First-principles data

formula	symmetry	case	measured	method	remark	computed smallest direct gap [eV]
orthorhombic tridymite (SiO$_2$)	C222$_1$, orthorhombic	biaxially strained by +0.75% in the (001) plane	unstrained SiO2 (P42/mnm): optical gap = 8.75 eV (single crystal, 290 K, optical absorption threshold)	HSE06@PBE	-	7.391
Pb6W2O10Br3Cl	Amm2	-	-	HSE06@PBE	-	3.931
beta-Ge3N4	P63/m	-2.25% uniaxial strain along [1-100], other dimensions held	-	HSE06@PBE	-	3.899
CaC2-type SrC$_2$	-	-	-	GW (G₀W₀@PBE)	-	4.386
ZnHgSSe	Pmm2, orthorhombic	biaxially strained by -3% in the (001) plane	-	PBE+D3(BJ)	doubtful: the gap is so narrow that the bands may be crossed or inverted	0.075
MgZnO$_2$	P$\bar{4}$m2, tetragonal	under biaxial strain of -2.4% in the (110) plane, other dimensions fixed	MgZnO2 (alloy, P63mc): band gap = 4.5 eV (film)	HSE06@PBE	-	3.760
InP	-	[110], [001] shear strain component = +1.2%	unstrained InP (F-43m): band gap = 1.35 eV (300 K)	HSE03	-	1.275
SrAl$_2$ZrO$_6$	R32, rhombohedral	at the lattice parameters of BaAl$_2$ZrO$_6$	-	B3LYP	-	5.338
InGa$_3$S$_4$	P3m1, trigonal	biaxially strained by +2% in the (0001) plane	-	GW (G₀W₀@PBE)	-	1.871
Hf3Si3N8	R3	-	-	HSE	-	3.911
chalcopyrite CuAlS$_2$	-	-	band gap = 3.5 eV (chalcopyrite)	HSE	-	3.123
ScGaB$_2$N$_4$	P$\bar{4}$2m, tetragonal	-	-	r²SCAN	-	2.979